Simulation summary

CsMnSb (No. 129) was studied in r2SCAN+rVV10, where its largest atomic spin magnetic moment equals 4.101 μ_B. As measured, CsMnSb (P4/nmm) has an ordered moment of 4.31 μB (powder, for Mn, 10 K, neutron diffraction). Within PET-OMat-S (machine-learned potential), Mn4Co2SnSi (No. 115) is found to have a heat of formation of -0.2 eV per atom. Cr2TaMoC4 (No. 25) (uniaxial [010] strain of +1.5%) was studied in DFT-HSE06, where its calculated band gap E_g equals 0.0 eV. RuRh2In3 (I4/mmm) (I4/mmm order with 67% unlike pairs) was studied in DFT (LDA) (remark: doubtful: the average over energy may be far from the value at the Fermi level itself, and can even change the other way), where its near-Fermi-level density of states (DOS, window half-width ≈ 0.4 eV) equals 0.353 states/eV per atom. C15H15N3O2 (P-1) (at 4 GPa) was studied in rVV10, where its V/N equals 8 Å³/atom. In experiments on C15H15N3O2 (P-1) at ambient pressure, the volume is 9.46 Å³/atom (120 K, diffraction). Zr3TaIn2C2 (P3m1) was studied in RPA@r2SCAN, where its heat of formation equals -0.7 eV per atom. Ba2Au2Zn (C2/m) (+0.8% biaxial strain in the (001) plane) was studied in PET-OMAD-S (machine-learned potential), where its strain energy per atom equals 0.633 meV per atom and its mean in-plane stress (negative in compression) equals 0.430 GPa. Within HSE06+D3, alpha-CF4 (C2/c) (remark: doubtful) is found to have a harmonic mean of the directional hole effective masses of 9.291 m_e. Zr3SSe3Te2 (No. 8) was studied in rev-vdW-DF2, where its ⟨d_NN⟩ (Zr site, 6-fold coordination) equals 2.745 Å. RhCo3Ni2Pt6 (No. 139) was studied in MACE-MPA-0 (machine-learned potential), where its G_H equals 101.3 GPa, its modulus of elasticity (Hill average) equals 265.9 GPa, its single-crystal elastic constant C11 equals 344.9 GPa, its single-crystal elastic constant C12 equals 197.6 GPa, its single-crystal elastic constant C13 equals 189.6 GPa and its single-crystal elastic constant C33 equals 298.7 GPa. Mn2CuC (No. 166) (lattice fixed to that of Mn2ZnC) was studied in mBEEF, where its near-Fermi-level density of states (DOS, window half-width ≈ 0.2 eV) equals 0.411 states/eV per atom, its average electron speed at the Fermi level equals 3.350 10⁵ m/s, its spin polarisation near the Fermi level equals -61.08 % and its largest atomic spin magnetic moment equals 2.958 μ_B. FePd3Ag (No. 63) was studied in DFT-HSE06, where its V/N equals 15 Å³/atom.